DFT results

CdHg2Zn2S5 (I-4m2) by DFT-HSE06 (remark: without LO-TO splitting) => highest Γ-point phonon frequency 309 cm⁻¹
GaAlWO$_6$ (P-31c, no. 163) by DFT-PBEsol => C13 120.0 GPa, C33 284.2 GPa, C44 86.71 GPa, Poisson's ratio (Hill) 0.287, longitudinal sound velocity v$_l$ (polycrystalline) 6.915 km s⁻¹, transverse sound velocity v$_t$ of the polycrystalline aggregate 3.777 km s⁻¹
anti-Ruddlesden–Popper Ca$_4$As$_2$O by DD-RSH-CAM => calculated bandgap energy 2.11 eV
Zn$_2$Sn$_2$S$_3$Se (Cm, no. 8) by WC (remark: doubtful: it includes the strain energy of another functional's geometry) => formation enthalpy -0.50 eV atom⁻¹
HfAu$_4$ (I4/m, no. 87), +1% uniaxial strain along [001] by DFT (LDA) (remark: without LO-TO splitting) => highest Γ-point phonon frequency 161 cm⁻¹
VFe$_3$ (Pm-3m, no. 221), +1% uniaxial strain along [111] by DFT-PBEsol (remark: doubtful) => calculated bandgap energy 0.00 eV
Au$_2$SbAsS$_4$ (P1, no. 1) by DFT-PBEsol => lowest zone-center optical phonon frequency (negative if imaginary) 29.48 cm⁻¹
K2BrCl (Cmmm) by DFT-PBEsol => theoretical density 1.702 g/cm3, average nearest-neighbor distance ⟨d$_{NN}$⟩ 3.046 Å, cell length a 11.82 Å, lattice parameter b 12.32 Å, lattice constant c 5.186 Å, average K-site bond length (4 nearest neighbors) 3.088 Å
RbNa2TaSe4 (I-42m), at 2 GPa by SCAN+rVV10 => calculated bandgap energy 2.31 eV
cobalt mononitride (F-43m, no. 216), at 6 GPa by DFT-r2SCAN => cell length a 4.185 Å, theoretical density 6.611 g/cm3, average nearest-neighbor distance ⟨d$_{NN}$⟩ 1.812 Å, shortest N nearest-neighbour distance 1.812 Å, distance from nitrogen to the furthest atom in its first coordination sphere 1.812 Å, (V − V$_0$)/V$_0$ -2.089 % [experiment: CoN (zinc blende, F-43m) at ambient pressure: a = 4.28 Å]
LaAgCdSb2 (P3m1), at 1 GPa by DFT-HSE06 => calculated smallest direct gap 1.042 eV
B$_5$N$_2$P$_2$As (Cm, no. 8) by DFT-HSE06 => mean atomic volume 9.4 Å³/atom
BaCu$_2$HfTe$_4$ (I222, no. 23) by PET-OMAD-S (machine-learned potential) => formation enthalpy -0.57 eV atom⁻¹
Sr$_4$Sn$_2$TeSe$_5$ (C2/m, no. 12) by DFT-PBEsol => formation enthalpy -1.43 eV atom⁻¹
Cd4MgZnSe5Te (Cm), -2% biaxial strain in the (001) plane by DFT-HSE06 => calculated bandgap energy 1.61 eV
scheelite-type strontium molybdate (I4$_1$/a, no. 88) by DFT-r2SCAN => bulk modulus B 73 GPa [experiment: bulk modulus 73 GPa (from elastic constants compiled in Landolt-Börnstein)]
W$_2$Ru$_3$Ir$_3$ (Amm2, no. 38) by DFT-PBEsol => bulk resistivity at room temperature 12.1 micro-ohm cm
MnP-type palladium monosilicide, -2% biaxial strain in the (001) plane by PET-OMAD-S (machine-learned potential) => E$_{strain}$ 7.629 meV/atom, average in-plane stress (tensile positive) -4.185 GPa
Nb$_6$Ga$_2$C (P4/mmm, no. 123) by DFT-r2SCAN => DOS near E$_F$ (about ±0.2 eV) 0.577 states/eV per atom
double perovskite Ba$_2$ScNbO$_6$ (Fm-3m, no. 225), at 4 GPa by PBE0 => calculated bandgap energy 5.01 eV
rhombohedral tungsten disulfide, -1.2% uniaxial strain along [1-100] by r2SCAN+D3(BJ) => mean atomic volume 17.8 Å³/atom [experiment: unstrained WS2 (R3m): volume 17.74 Å³/atom (diffraction)]
LaCdSi (I4$_1$md, no. 109) by DFT-r2SCAN => theoretical density 6.126 g/cm3, average nearest-neighbor distance ⟨d$_{NN}$⟩ 2.835 Å, cell length a 4.423 Å, lattice constant c 15.48 Å, average Cd-site bond length (3 nearest neighbors) 2.567 Å
Heusler Co$_2$MnGa (Fm-3m, no. 225) by DFT-PBEsol => calculated bandgap energy 0.00 eV [experiment: band gap 0 eV (L2_1 full Heusler, metallic, no gap)]
Rb$_3$KI$_4$ (Cmmm, no. 65), -2% biaxial strain in the (001) plane by DFT-HSE06 => calculated smallest direct gap 4.858 eV
Ba$_2$AgO$_2$F (R-3m, no. 166) by DFT (LDA) (remark: doubtful) => directionally averaged hole effective mass (harmonic mean) 3.411 m_0
TaNbBi2 (Pmm2), -2% biaxial strain in the (010) plane by PET-MAD-S 1.6 (machine-learned potential) (remark: without LO-TO splitting) => highest Γ-point phonon frequency 236 cm⁻¹
In$_7$N$_2$P$_4$As (R3m, no. 160), -2.25% uniaxial strain along [11-20] by DFT-r2SCAN => E$_{strain}$ 3.254 meV/atom, uniaxial stress σ (positive in tension) -2.058 GPa
MoTaW4 (Cmmm) by optB86b-vdW => DOS near E$_F$ (about ±0.2 eV) 0.406 states/eV per atom
ZnN6 (P21/c), +1.5% biaxial strain in the (100) plane by HSE12s => calculated bandgap energy 5.06 eV
Zn$_2$CdS$_2$Se (P3m1, no. 156) by DFT (LDA) => DOS near E$_F$ (about ±0.2 eV) 0.204 states/eV per atom
In$_2$NP (P3m1, no. 156) by DFT-r2SCAN => formation enthalpy -0.06 eV atom⁻¹
RbLiZnS$_2$ (C2/c, no. 15) by PBEsol+D3(BJ) (remark: doubtful: it includes the strain energy of another functional's geometry) => formation enthalpy -1.27 eV atom⁻¹